First-principles data

1. Si3TeO8 in C2, on the lattice of TeSe3O8: r²SCAN (remark: doubtful) hole conductivity effective mass (directional harmonic mean) 2.355 m_0
2. Cu4Pd in P4_2/m, +2.4% biaxial strain in the (001) plane: v2-sregTM mean density of states in a window of roughly ±0.4 eV centred on E_F 0.308 states/eV per atom
3. Ga3AlP2As2 in Cm, at 2 GPa: r²SCAN average volume per atom 21.0 Å³/atom
4. Pd3Sn4 in R-3m: WC mean density of states in a window of roughly ±0.2 eV centred on E_F 0.370 states/eV per atom
5. OsKCsO4 in I-4: r²SCAN calculated direct band gap 1.779 eV
6. Sr2Ba2SiGe in P-4m2: vdW-DF-C09 G_Hill 11.15 GPa, VRH-averaged elastic modulus E 29.53 GPa, elastic stiffness c11 42.61 GPa, elastic stiffness c12 29.60 GPa, elastic stiffness c13 12.34 GPa
7. ZnMgCd6S6Se2 in Fmm2, +3.6% biaxial strain in the (010) plane: LDA calculated direct band gap 0.539 eV
8. LuI3O9 in P2_1/c: CHGNet 0.3.0 (machine-learned potential) bulk modulus 16 GPa
9. Zr4N4AtI3 in Pmm2: rev-vdW-DF2 average volume per atom 24.6 Å³/atom
10. VTiZrHfS8 in P2/m, on the lattice of HfZrTiSnS8: PBEsol+DMFT largest paramagnetic-state d-shell local moment at long times 1.078 Bohr magnetons, maximum short-time (τ = 0) d-shell moment 1.912 Bohr magnetons, quasiparticle mass enhancement 2.004
11. In4Rh3 in R-3m: LDA mean density of states in a window of roughly ±0.2 eV centred on E_F 0.489 states/eV per atom
12. ZnSiO3 in Ibam, +1% uniaxial strain along [001]: MS1 average volume per atom 14.1 Å³/atom; vs measured: unstrained ZnSiO3 (C2/c): volume = 11.05 Å³/atom (diffraction)
13. In2S2Se in R-3m: rev-vdW-DF2 formation energy per atom -0.58 eV/atom
14. CdNa2SiSeS3 in Cmc2_1: r²SCAN formation energy per atom -1.03 eV/atom
15. ZrBa2O2Se2 in I4/mmm: mBEEF average volume per atom 22.9 Å³/atom
16. NiCr4InSe8 in F-43m: r²SCAN (remark: doubtful: the run may have ended in a false, metastable or unconverged electronic or spin state) mean density of states in a window of roughly ±0.4 eV centred on E_F 0.307 states/eV per atom